When Mg2CdCaSe4 (Cm) (+2% biaxial strain in the (001) plane) is calculated with HSE06@PBE, the calculated smallest direct gap is 2.657 eV.
When InGaAl2N4 (P3m1) is calculated with hybrid DFT (HSE06), the calculated smallest direct gap is 2.315 eV.
We ran HSE06@PBE on Sn2HfGeSi2N8 (Pm) (+1.6% biaxial strain in the (001) plane) and found that its calculated smallest direct gap is 2.920 eV.
We ran hybrid DFT (HSE06) on GaSb3SeTe5 (Pm) (constrained to the InSb3SeTe5 lattice) (remark: doubtful: the gap is so narrow that the bands may be crossed or inverted) and found that its calculated smallest direct gap is 0.487 eV.
We ran DFT-PBE on Cd3ZnS3Se (P3m1) and found that its calculated smallest direct gap is 1.067 eV.
We ran PBE0@PBE on BeCd2SSe2 (Imm2) and found that its calculated smallest direct gap is 2.594 eV.
We ran HSE06@PBE on Cd2I3Cl (R-3m) ((0001)-plane biaxial strain: +1.6%, cell clamped out of plane) and found that its calculated smallest direct gap is 2.781 eV.
We ran hybrid DFT (HSE06) on a 2D sheet of SnPt2S6 and found that its calculated smallest direct gap is 2.728 eV.
When γ-In2S3 (P-3m1) is calculated with PBE0, the calculated smallest direct gap is 2.621 eV. As measured, In2S3 (β, I41/amd) has a smallest direct gap of 2.0 eV (300 K, optical).
We ran HSEsol on Sr2TiSnO6 (P4/mmm) (+3.38% shear, axes [001] and [100]) and found that its calculated smallest direct gap is 4.537 eV.
When BCT-ZnO (+3% biaxial strain parallel to (001)) is calculated with revPBE+D3(BJ), the calculated smallest direct gap is 0.756 eV. Measurements on unstrained ZnO (wurtzite, P63mc) find a band gap of 3.37 eV (bulk).
When In6Te2Se3S (Cm) is calculated with HSE06@PBE, the calculated smallest direct gap is 1.009 eV.
When zinc-blende GaN (F-43m) (+1.5% uniaxial strain along [111]) is calculated with GW (G0W0@PBE), the calculated smallest direct gap is 2.593 eV. Experimentally, unstrained GaN (zincblende, F-43m) has a band gap of 3.23 eV (298 K).
We ran HSE06@PBE on tetragonal BaO2 (+3% strain along [110], no Poisson relaxation) and found that its calculated smallest direct gap is 3.834 eV.
We ran DFT (r2SCAN) on AlN (Fm-3m) (-1% biaxial strain in the (111) plane) and found that its calculated smallest direct gap is 6.835 eV. When AlN (F-43m) is measured, the smallest direct gap is 5.93 eV (film, spectroscopic ellipsometry).
We ran DFT-PBEsol on NaLuS2 (R-3m) (+4.5% uniaxial strain along [1-100]) and found that its calculated smallest direct gap is 3.014 eV.
When SnGe3Se4 (Pm) (uniaxial [100] strain of +1%) is calculated with DFT (LDA), the calculated smallest direct gap is 0.707 eV.
When tetragonal Zn3P2 (uniaxial [110] strain of -3%) is calculated with HSE06@PBE, the calculated smallest direct gap is 0.897 eV. Experiment gives unstrained Zn3P2 (P42/nmc) a band gap of 1.5 eV (300 K, direct).
We ran HSE06+SOC on half-Heusler VRuSb (F-43m) and found that its calculated smallest direct gap is 1.677 eV.
When NaAlSSe (R3m) (constrained to the AgAlSSe lattice) is calculated with revPBE+D3(BJ), the calculated smallest direct gap is 1.237 eV.
When HfSiO4 (R-3m) is calculated with RPBE, the calculated smallest direct gap is 3.894 eV.
We ran HSE06@PBE on SnSi2O6 (C222) (+1.5% biaxial strain parallel to (001)) and found that its calculated smallest direct gap is 5.171 eV.
We ran DFT-PBE on a 2D sheet of In4Te2SeS (+1.5% uniaxial strain along the shortest lattice vector) and found that its calculated smallest direct gap is 0.971 eV.
When KLaHf2O6 (Fm-3m) (under 8 GPa) is calculated with DFT (r2SCAN), the calculated smallest direct gap is 3.535 eV.